{"compound": "stannite copper cadmium tin sulfide", "system": "-1.2% biaxial strain in the (001) plane", "method": "SevenNet-l3i5 (machine-learned potential)", "atomic volume [Å³/atom]": 21.6}
{"compound": "Mo1 Ta1 W1", "space_group": "Fmm2", "system": "-0.8% biaxial strain in the (001) plane", "method": "EAM (force field)", "atomic volume [Å³/atom]": 16.2}
{"compound": "Cd2 Se3 Sn2 Te1", "space_group": "P4/mmm", "method": "PET-OMAD-S (machine-learned potential)", "atomic volume [Å³/atom]": 25.4}
{"compound": "Bi1 In1 S2 Te1", "space_group": "Imm2", "method": "PET-OMAD-S (machine-learned potential)", "atomic volume [Å³/atom]": 32.7}
{"compound": "iridium (Ir)", "space_group": "Im3̄m", "lab value": "Ir (Fm-3m): volume 14.15 Å³/atom (diffraction)", "method": "revTPSS", "atomic volume [Å³/atom]": 14.6}
{"compound": "As1 Na6 O8 P1", "space_group": "P23", "system": "at 2.5 GPa", "method": "r²SCAN", "atomic volume [Å³/atom]": 12.7}
{"compound": "Cl1 Sb1 Ta1", "space_group": "P3m1", "method": "vdW-DF-cx", "atomic volume [Å³/atom]": 21.9}
{"compound": "C2 In1 Nb1", "space_group": "P6₃mc", "method": "PET-OMAD-S (machine-learned potential)", "atomic volume [Å³/atom]": 15.1}
{"compound": "C1 N3 Ti4", "space_group": "Pm3̄m", "system": "-1% uniaxial strain along [110]", "method": "GGA-PBEsol", "atomic volume [Å³/atom]": 9.4}
{"compound": "Ge1 Si3 Sn2", "space_group": "Imm2", "system": "+0.8% uniaxial strain along [001]", "method": "r²SCAN", "atomic volume [Å³/atom]": 25.0}
{"compound": "1T-niobium ditelluride", "space_group": "P3̄m1", "system": "+3% biaxial strain in the (0001) plane", "lab value": "unstrained NbTe2 (C2/m): volume 26.20 Å³/atom (diffraction)", "method": "vdW-DF-C09", "atomic volume [Å³/atom]": 27.2}
{"compound": "graphite (carbon)", "space_group": "P6₃/mmc", "system": "+0.5% biaxial strain in the (0001) plane", "lab value": "unstrained C (P63/mmc): volume 8.82 Å³/atom (diffraction)", "method": "r²SCAN+rVV10", "atomic volume [Å³/atom]": 8.8}